Calculated properties

We ran r2SCAN meta-GGA on Co2In2Si3 (P-3m1) (remark: the magnetic order is undecided) and found that its maximum on-site magnetic moment is 0.94 μ_B and its magnetic energy difference ΔE = E_other − EFM (lowest-energy other order) is -3 meV per magnetic atom.

When Nb1 O6 Sr1 W1 (Pmn2_1) is calculated with r2SCAN meta-GGA, the volumetric mass density is 6.44 g/cm3, the energy relative to competing phases is 38 meV atom⁻¹, the cohesive energy Ec is 6.53 eV atom⁻¹ and the DOS at EF is 0.15 per eV per atom.

When Ga5 Mn1 Ti2 (P4/mmm) is calculated with GGA-PBEsol, the bulk modulus B0 is 126 GPa.

We ran r2SCAN meta-GGA on Al2 O6 Ru1 (P-42_1m) and found that its formation energy per atom is -2.14 eV atom⁻¹.

We ran r2SCAN meta-GGA on Ga2 Mg1 O6 Si1 (Aem2) and found that its average volume per atom is 10.0 Å³/atom.

We ran HSE06 fit to orders on LiCuO2 (Fd-3m) (transition: Curie) and found that its mean-field estimate of the Curie point from Jij fitted to HSE06 spin-configuration energies is 508 K, its θCW (HSE06, fit to magnetic configurations) is 508 K, its width of the magnon spectrum from mapping HSE06 energies of magnetic orders onto a spin model is 201 meV and its Dsw (HSE06 energy mapping) is 103 meV Å².

When C1 S5 Sr1 Zr3 (Amm2) is calculated with r2SCAN meta-GGA, the magnetic moment is 0.00 μB per atom.

We ran r2SCAN+rVV10 on Hg1 Mo1 Se2 (P-6m2) and found that its magnetic moment is 0.00 μB per atom.

When B1 Sc9 (P6_322) is calculated with r2SCAN meta-GGA, the volumetric mass density is 2.92 g/cm3, the energy relative to competing phases is 109 meV atom⁻¹, the cohesive energy Ec is 4.27 eV atom⁻¹ and the DOS at EF is 0.66 per eV per atom.

We ran r2SCAN meta-GGA on RuAl2Si (P63/mmc) and found that its average volume per atom is 14.7 Å³/atom.

We ran constrained RPA (on r2SCAN's bands without spin) on VO2 (I-4m2) and found that its Hund's exchange JH of the frontier d bands from constrained RPA is 0.44 eV, its ratio of the intersite electron-transfer energy cost to the hopping-induced orbital broadening is 1.13, its frontier d-band interaction-to-bandwidth ratio U/W (cRPA) is 1.32 and its cRPA Hubbard U for the frontier d bands is 3.8 eV.

When As2 Sn1 V1 (P-1) is calculated with r2SCAN+rVV10, the average volume per atom is 20.5 Å³/atom.

When VAsO5 (C2) is calculated with r2SCAN meta-GGA, the volumetric mass density is 3.31 g/cm3 and the cohesive energy Ec is 4.63 eV atom⁻¹.

We ran HSE06+D3 on N2 O7 Si1 (P-1) and found that its calculated direct band gap is 3.40 eV and its volumetric mass density is 1.96 g/cm3.

When the (11-23) surface of AgGaS2 (P63/mmc) is calculated with r2SCAN meta-GGA, the specific surface energy is 0.19 J m-2.

We ran r2SCAN+rVV10 on Ag2 Bi2 Ca1 Mg1(100) surface (P2_1/m) and found that its specific surface energy is 0.75 J m-2.

We ran r2SCAN meta-GGA on Al1 La1 O3 (P-1) and found that its modulus of rigidity (G) is 44 GPa and its tensile modulus is 116 GPa.

We ran r2SCAN meta-GGA on Au1 Ba1 Ga1 Se3 (C222_1) and found that its magnetic moment is 0.00 μB per atom.

We ran r2SCAN meta-GGA on C2 Nb7 (P-1) (ISPIN = 1) and found that its volumetric mass density is 8.02 g/cm3, its cohesive energy Ec is 7.06 eV atom⁻¹ and its DOS at EF is 0.565 per eV per atom.

We ran r2SCAN meta-GGA on β-V3S and found that its volumetric mass density is 6.17 g/cm3, its energy relative to competing phases is 32 meV atom⁻¹, its cohesive energy Ec is 4.87 eV atom⁻¹ and its DOS at EF is 0.63 per eV per atom.

When Hg4 Ni1 Pd5 (P4/mmm) is calculated with r2SCAN meta-GGA (remark: the magnetic order is undecided), the magnetic moment is 0.12 μB per atom.

When Al2 Mn5 Si3 (P2_1) is calculated with r2SCAN meta-GGA, the formation energy per atom is -0.28 eV atom⁻¹.

We ran r2SCAN meta-GGA on HfZr3Re6Zn2 (P3m1) and found that its modulus of rigidity (G) is 87 GPa and its tensile modulus is 232 GPa.

We ran r2SCAN meta-GGA on F3 Sc1 (P-62c) and found that its average volume per atom is 17.6 Å³/atom. Measurements on F3 Sc1 (Pm-3m) find a volume of 16.15 Å³/atom (300 K, diffraction).